DFT (r2SCAN) gives Li$_2$TcF$_6$ (#136) a formation energy per atom of -2.84 eV per atom.
hybrid DFT (HSE06) predicts that Nd2O3 (R-3c) (remark: 4f moments left out) has a net spin moment of 0.00 μB/atom.
DFT (r2SCAN) predicts that MnB (Cmcm) has an energy lowering from the most stable collinear to a non-collinear spin structure of 11.3 meV per magnetic atom, an energy lowering due to spin noncollinearity with the structure frozen of 8.6 meV per magnetic atom, a noncoplanar energy gain ΔE vs. the lowest collinear or coplanar spin arrangement of 0.0 meV per magnetic atom, a stabilisation energy of the lowest-energy order found (collinear or non-collinear) with respect to the candidate's own magnetic order of 11.3 meV per magnetic atom and an E$_{FM}$ − E$_{min}$ (minimum over collinear and non-collinear orders) of 11 meV per magnetic atom.
HSE06 with spin-orbit coupling gives Cu$_3$Mg$_2$AsO$_6$ (#167) a DOS effective mass of electrons in the n region of 0.64 m0 and a calculated offset of the lowest direct gap above the band gap of 0.00 eV.
r²SCAN+rVV10 gives a (103)-oriented surface of ScAsTe (#62) a γ$_{surf}$ of 0.82 J/m².
DFT (r2SCAN) predicts that Sr$_2$Ag$_3$Al (#8) has a net spin moment of 0.00 μB/atom.
Boltzmann equation in the hybrid HSE06 predicts that B3 aluminium arsenide has a proportion of lattice thermal conductivity due to interband phonon tunnelling at room temperature (Boltzmann transport, HSE06) of 0.32 %, a ratio of largest to smallest principal lattice thermal conductivity at room temperature from the phonon Boltzmann equation at the HSE06 level of 1.00, a smallest principal value of the HSE06 BTE lattice thermal conductivity tensor at room temperature of 98.08 W/(m K), a HSE06 mean relative line width of the phonon modes at room temperature from the Peierls-Boltzmann equation of 0.25 % and a directionally averaged HSE06 κ$_L$ at room temperature of 98.08 W/(m K). Experimentally, it has a thermal conductivity of 80 W/(m K) (300 K).
r²SCAN+D4 gives TiTeSe (#156) a density of 5.61 g/cm3, a decomposition energy (negative if stable) of -8 meV/atom and a DOS at E$_F$ of 0.33 per eV per atom. When TiTeSe (CdI2 type, P-3m1) is measured, the density is 5.79 g/cm³ (X-ray diffraction).
DFT (r2SCAN) gives Mg$_3$Ag (#194) a Drude momentum relaxation time of electrons at room temperature in r2SCAN, with any spin-orbit coupling correction included of 20.7 fs, an electrical resistivity due to phonon scattering at 77 K in the Ziman approximation, using r2SCAN with any correction for spin-orbit interaction of 0.72 micro-ohm cm, a bare plasma frequency from the r2SCAN functional, after any correction for spin-orbit effects of 7.24 eV, a d ln ρ$_e$-ph/dT at room temperature (r2SCAN, SOC-corrected where applicable) of 0.366 % per K, a resistivity anisotropy ρ$_{max}$/ρ$_{min}$ of 1.13 and a ρ$_{ph}$(300 K) along the most conductive axis of 4.16 micro-ohm cm.
DFT (r2SCAN) predicts that CaIrGa (#62) has a net spin moment of 0.00 μB/atom.
DFT (r2SCAN) gives a (10$\bar{1}$4)-oriented surface of HgCdTe$_2$ (#160) a γ$_{surf}$ of 0.24 J/m².
r²SCAN+rVV10 predicts that a (102)-oriented surface of Cu$_2$BeSiTe$_4$ (#82) (remark: may be polar) has a γ$_{surf}$ of 0.61 J/m².
r²SCAN+rVV10 gives RbHg2In4 (I4/mmm) a calculated E$_g$ of 0.00 eV.
Boltzmann equation in r²SCAN+rVV10, with S's mass set to 79 gives Cu$_2$ZnGeTe$_2$S$_2$ (#5) (temperature: 300, mass of: S, mass: 79.0) an off-diagonal share of the phonon thermal conductivity at room temperature from r2SCAN Boltzmann transport with one atomic species assigned a different mass of 1.57 %, a Γ$_{4ph}$/Γ$_{total}$ of heat-carrying phonons at room temperature (r2SCAN, BTE, mass of one element changed) of 11.4 %, a Λ$_{50}$ at room temperature (phonon BTE, r2SCAN, mass of one element changed) of 118.1 nm, a BTE-calculated LTC along the a axis at room temperature using r2SCAN with one element assigned a different mass of 6.22 W/(m K), a b-direction κ$_{ph}$ at room temperature from the Peierls–Boltzmann equation at the r²SCAN level, with one element assigned a different atomic mass of 6.15 W/(m K) and a κ$_{ph}$ ∥ c (300 K, phonon BTE, DFT-r2SCAN, modified mass for one element) of 6.34 W/(m K).
r²SCAN+rVV10 gives Sc$_4$GeTe$_4$ (#12) a rigidity modulus of 36 GPa and a Young's modulus of elasticity of 87 GPa.
r²SCAN+rVV10 gives the Ag2MgSiTe4 (001) surface (#121) an ionisation energy of 5.17 eV.
DFT (r2SCAN) predicts that Nb$_2$NiSi$_2$ (#12) has a rigidity modulus of 115 GPa and a Young's modulus of elasticity of 292 GPa.
DFT (r2SCAN) gives zinc rhodate (#227) a r2SCAN phonon thermal conductivity in the a direction at room temperature from Boltzmann transport theory of 52.39 W/(m K), a κ$_{lat}$,b (300 K, BTE, r2SCAN) of 52.39 W/(m K), a lattice thermal conductivity along [001] at room temperature obtained by solving the BTE with r2SCAN force constants of 52.39 W/(m K), a phonon mean free path at 50% cumulative lattice thermal conductivity at room temperature (BTE, r2SCAN) of 183.6 nm, an average LTC at room temperature excluding isotope scattering, from r2SCAN Boltzmann transport calculations of 54.57 W/(m K) and a r2SCAN BTE 4ph share of heat-carrying phonon scattering at room temperature of 6.6 %.
DFT (r2SCAN) gives the (102) surface of ZnIn2GeN4 (I-42m) a γ$_{surf}$ of 1.67 J/m².
DFT (r2SCAN) predicts that ErNiSn (#62) has a V/N of 19.7 A^3/atom. When ErNiSn (Pnma) is measured, the volume is 19.88 Å³/atom (diffraction).
DFT (r2SCAN) predicts that Sc$_2$BiSe (#166) has an intrinsic resistivity at 300 K of 45.5 micro-ohm cm.
r²SCAN+rVV10 predicts that SrBi$_2$O$_4$ (#12) has a formation energy per atom of -1.90 eV per atom.
hybrid DFT (HSE06) gives AcGaN (#166) a calculated E$_g$ of 0.00 eV.
DFT (r2SCAN) gives YSc$_2$Zn$_9$ (#166) a formation energy per atom of -0.38 eV per atom.
Meep, on r²SCAN gives Mg3Pd4Au (Pmmm) an image contrast of the mask's dense lines of 95.7 % and a mask's best-focus shift between two pitches of 11.1 nm.
DFT (r2SCAN) predicts that MgGaF5 (C2221) (temperature: 100) has a LTC in the direction of easiest heat flow at 100 K from the phonon Boltzmann equation at the r2SCAN level of 40.59 W/(m K), an average LTC at 100 K excluding isotope scattering, from r2SCAN Boltzmann transport calculations of 35.28 W/(m K), a r2SCAN BTE 4ph share of heat-carrying phonon scattering at T = 100 K of 1.6 %, a phonon mean free path at 50% cumulative lattice thermal conductivity at 100 K (BTE, r2SCAN) of 325.9 nm, a r2SCAN phonon thermal conductivity in the a direction at 100 K from Boltzmann transport theory of 32.29 W/(m K) and a κ$_{lat}$,b (100 K, BTE, r2SCAN) of 30.84 W/(m K).
DFT (r2SCAN) predicts that a (0001)-oriented surface of V$_3$MoO$_6$ (#146) has a γ$_{surf}$ of 1.49 J/m².
DFT (r2SCAN) predicts that CaPd2As2 (I4/mmm) has a r2SCAN electron-phonon resistivity at room temperature in the lowest-resistivity direction, including any SOC correction of 16.47 micro-ohm cm.
DFT (r2SCAN) predicts that ScInSn (Cmcm) has a formation energy per atom of -0.39 eV per atom.
DFT (r2SCAN) gives CaCoIO$_6$ (#149) a K$_0$ of 120 GPa.
hybrid DFT (HSE06) predicts that Ba$_4$ZrO$_6$ (#167) (temperature: 300) has a lattice thermal conductivity along the most conductive direction at room temperature from the Boltzmann transport equation with HSE06 of 2.38 W/(m K), an average isotopically pure lattice thermal conductivity at room temperature (BTE, HSE06) of 1.79 W/(m K), a four-phonon scattering rate normalized to the total rate for heat-carrying phonons at room temperature (BTE at the HSE06 level) of 12.3 %, a phonon mean free path at 50% cumulative lattice thermal conductivity at room temperature (BTE, HSE06) of 6.9 nm, a lattice contribution to the a-axis thermal conductivity at room temperature (HSE06 + BTE) of 1.49 W/(m K) and a phononic thermal conductivity κ$_{ph}$ parallel to the crystallographic b axis at room temperature from the BTE at the HSE06 level of 1.49 W/(m K).
r²SCAN+rVV10 gives AgHg2BSe4 (I-4) a V/N of 23.8 A^3/atom.